Within DFT (r2SCAN), LiCa2In (Fm-3m) is found to have a calculated density of 2.92 g/cm3, an E_hull (compound itself excluded from the hull) of -17 meV per atom, an atomization energy per atom of 2.42 eV per atom and a DOS(EF) of 0.55 per eV per atom.

NaBaVO4 (P3m1) was studied in hybrid DFT (HSE06), where its computed min. direct gap equals 5.45 eV.

MnZrW2I12 (P2/m) was studied in r2SCAN+U+rVV10 (remark: the magnetic order is undecided), where its largest atomic magnetic moment equals 4.57 μ_B, its saturation magnetization equals 0.10 T and its energetic preference for ferromagnetism over the lowest-lying alternative ordering equals -105.6 meV per magnetic atom.

Ce2ThBr10 (I4/mmm) was studied in r2SCAN+U (remark: the magnetic order is undecided), where its net magnetic moment μ equals 0.15 μB/atom.

Cs2HgCl4 (Ama2) was studied in r2SCAN+rVV10, where its V/N equals 35.9 Å³/atom. When Cs2HgCl4 (Pnma) is measured, the volume is 35.38 Å³/atom (diffraction).

Within a learned potential, on a structure that the potential relaxed and DFT didn't, Li5Sn (F-43m) is found to have an equilibrium volume V0 from ML force field relaxation only (no DFT relaxation) of 17.12 Å³/atom, a ΔEf with both energy and relaxation from an ML potential instead of DFT of -0.209 eV per atom and a ML-potential decomposition energy (negative if stable, structure relaxed by the potential and not by DFT) of 133 meV per atom.

YPtHg (P-62m) was studied in DFT (r2SCAN), where its V/N equals 21.5 Å³/atom.

Within DFT (r2SCAN), Li2RhP (P63/mmc) is found to have a computed band gap of 0.00 eV.

Within DFT (PBE), Na2TlBi (Fm-3m) is found to have a calculated density of 6.59 g/cm3, an E_hull (compound itself excluded from the hull) of -15 meV per atom, an atomization energy per atom of 1.98 eV per atom and a DOS(EF) of 0.02 per eV per atom.

Within r2SCAN+rVV10, Mn2CrGe2N5 (P21) is found to have a net magnetic moment μ of 0.00 μB/atom.

Cs2MnBr2Cl4 (I4/mmm) was studied in r2SCAN+U, where its E_form equals -1.57 eV per atom.

Within hybrid DFT (HSE06), Ir2S3 (Pbcn) is found to have a computed min. direct gap of 1.83 eV.

RbMgRu4SiAs3 (I4/mmm) was studied in PBEsol, Reuss's bound at 300 K, where its PBEsol Reuss bulk modulus KR at 300 K equals 54 GPa.

Within DFT (r2SCAN), NaRhSb (P4/nmm) is found to have a calculated density of 6.16 g/cm3, an E_hull (compound itself excluded from the hull) of -16 meV per atom, an atomization energy per atom of 3.53 eV per atom and a DOS(EF) of 0.62 per eV per atom.

Sc3SbSe6 (C2/m) was studied in the RPA on formation and cohesion (on PBEsol's orbitals), where its RPA energy of formation ΔEf equals -1.44 eV per atom and its RPA cohesive energy equals 4.18 eV per atom.

Within r2SCAN+rVV10, KCuHfTe2S (Cmcm) is found to have a net magnetic moment μ of 0.00 μB/atom.

Within hybrid DFT (HSE06), La2YScO6 (R3) is found to have a computed min. direct gap of 6.04 eV.

Within HSE06+D3, LiRuWO6 (Pbcn) is found to have a largest atomic magnetic moment of 1.47 μ_B, a saturation magnetization of 0.00 T and an energetic preference for ferromagnetism over the lowest-lying alternative ordering of -88 meV per magnetic atom.

Within DFT (r2SCAN), ScZrCoSi2 (C2/m) is found to have an E_form of -0.83 eV per atom.

KInCr2O8 (R-3) was studied in DFT (r2SCAN), where its V/N equals 14.3 Å³/atom.

CsFe3O4 (P-42c) was studied in r2SCAN+U, where its net magnetic moment μ equals 0.38 μB/atom.

MgCoNi (P3m1) was studied in DFT (r2SCAN), where its calculated density equals 6.04 g/cm3, its E_hull (compound itself excluded from the hull) equals 33 meV per atom, its atomization energy per atom equals 3.76 eV per atom and its DOS(EF) equals 0.75 per eV per atom.

Lu3Y(BO3)4 (R3m) was studied in DFT (r2SCAN), where its E_form equals -3.11 eV per atom.

Within hybrid DFT (HSE06), Sr2(CN2)Br2 (C2/m) is found to have a computed min. direct gap of 5.68 eV.

RbSrBi (P4/nmm) was studied in r2SCAN+rVV10, where its E_form equals -0.86 eV per atom.

KLaNiO3 (P4/mmm) was studied in r2SCAN+U, where its calculated density equals 5.32 g/cm3, its E_hull (compound itself excluded from the hull) equals 170 meV per atom and its DOS(EF) equals 0.22 per eV per atom.

LiYSi (P-62m) was studied in DFT (PBE), where its net magnetic moment μ equals 0.00 μB/atom.

Within DFT (r2SCAN), CaIr4Be2Zn2 (I4/mmm) (remark: the magnetic order is undecided) is found to have a net magnetic moment μ of 0.16 μB/atom.

Within DFT (r2SCAN), Ni2TeI (P4mm) is found to have an E_form of -0.08 eV per atom.

LuF3 (R-3) was studied in DFT (PBE), where its calculated density equals 4.56 g/cm3, its E_hull (compound itself excluded from the hull) equals 139 meV per atom and its atomization energy per atom equals 5.80 eV per atom. As measured, LuF3 (Pnma) has a density of 8.3 g/cm³.

Pd3Bi2S2 (I213) was studied in r2SCAN+rVV10, where its net magnetic moment μ equals 0.00 μB/atom.

Within DFT (r2SCAN), Li4Mn3GeP2 (P4mm) is found to have a computed band gap of 0.18 eV.